Simulation summary

Formula, Space group, System, lab value, Theory, Remark, Result
CSi3, P2/m, -, -, PBEsol, without LO-TO splitting, maximum zone-center phonon frequency (no LO-TO splitting) 1019 cm⁻¹
Cs4Cu4Te3Se, Cm, -, -, evGW@r2SCAN, -, computed smallest valence-to-conduction band gap at the same k-point 2.397 eV
Sc5C3N, P63mc, shear strain of +4.5% between the [0001] and [1-100] directions, -, HSEsol, -, computed smallest valence-to-conduction band gap at the same k-point 0.559 eV
Al5N2Sb3, Imm2, -, -, HSE06, -, softest optical mode frequency at q = 0 (negative if unstable) 66.66 cm⁻¹
VMo3S2Se6, P3m1, -, -, vdW-DF-cx+SOC, -, N(E) within ~0.4 eV of EF 0.170 states/eV per atom; largest local magnetic moment (spin contribution) 0.828 μB; maximum on-site orbital magnetic moment (absolute value) 0.009 μB
KIF2, P63/mmc, "(10-10) biaxial strain, ε = +3%", -, HSE06, -, computed band-gap energy 2.93 eV
PtCuAl6, P4/mmm, -, -, PBEsol, without LO-TO splitting, maximum zone-center phonon frequency (no LO-TO splitting) 349 cm⁻¹
PSe2S3F, P1, -, -, HSE06+D3(BJ), -, computed smallest valence-to-conduction band gap at the same k-point 2.248 eV; hole conductivity effective mass (directional harmonic mean) 0.556 m0
CuPF6, Fm-3m, -, -, HSE06+BSE, -, binding energy Eb of the lowest-energy direct exciton 2.192 eV
Pb2MgSSe2, Imm2, uniaxial strain ε = -0.75% along [100], -, LDA, -, mean atomic volume 24.0 Å3/atom
LaScPd2Ga2 intermetallic, P-3m1, -, -, HSE06, doubtful: it includes the strain energy of another functional's geometry, formation energy per atom -0.99 eV/atom
Sc3Co intermetallic, P63/mmc, -, -, HSE06, doubtful: it relaxed to a cell whose proportions differ from the given one's by over 8%, computed band-gap energy 0.00 eV
2H-GaAs, -, "(11-20) biaxial strain, ε = -3%", "GaAs (P63mc): highest zone-centre phonon 267 cm⁻¹ (nanostructure, Raman scattering at room temperature)", PET-OMAD-S+D3(BJ) (machine-learned potential), without LO-TO splitting, maximum zone-center phonon frequency (no LO-TO splitting) 282 cm⁻¹
Zr2TiRh9 intermetallic, P-3m1, -, -, r2SCAN+SOC, -, mean atomic volume 14.8 Å3/atom
Sc3MnIn2 intermetallic, P4/mmm, -, -, MACE-MPA-0 (machine-learned potential), -, formation energy per atom -0.32 eV/atom
MgZn4SeTe4, Imm2, uniaxial strain ε = -2.4% along [001], -, HSE06, -, computed smallest valence-to-conduction band gap at the same k-point 2.268 eV
strontium titanium antimonide SrTiSb, I4/mmm, -, -, PBEsol, -, N(E) within ~0.2 eV of EF 1.044 states/eV per atom; Voigt–Reuss–Hill shear modulus 28.07 GPa; E_VRH 69.06 GPa; elastic stiffness constant C11 89.03 GPa; elastic stiffness constant C12 37.31 GPa; elastic stiffness constant C13 30.30 GPa
indium sulfide InS, Pnnm, "(010) biaxial strain, ε = -3%", -, PBEsol, doubtful: it relaxed to a cell whose proportions differ from the given one's by over 8%, energy difference ΔE with respect to the unstrained lattice 8.026 meV/atom; mean in-plane stress (negative in compression) -1.884 GPa
Tl2ZrF6, P-3m1, at 7.5 GPa, -, PBEsol, -, computed smallest valence-to-conduction band gap at the same k-point 4.718 eV
Ag5BrI4, I4/mmm, -, -, PBEsol+D3(BJ), -, mean atomic volume 25.3 Å3/atom
Rb2CaThSe4, P2/m, -, -, r²SCAN, -, a-axis length 7.495 Å; lattice constant b 4.386 Å; c-axis lattice parameter 8.330 Å; crystallographic density Dx 4.828 g/cm^3; mean nearest-neighbor separation 3.062 Å; angle β between the conventional lattice vectors a and c 107.6 °
Cs3KH4O4, P1, -, -, HSE12s, -, computed smallest valence-to-conduction band gap at the same k-point 5.540 eV
RhSn2 intermetallic, Fm-3m, -, -, PBEsol, -, softest optical mode frequency at q = 0 (negative if unstable) 143.0 cm⁻¹
PbHg2TeSSe, P21, using the CdHg2TeSSe cell parameters, -, PBEsol, without LO-TO splitting, maximum zone-center phonon frequency (no LO-TO splitting) 309 cm⁻¹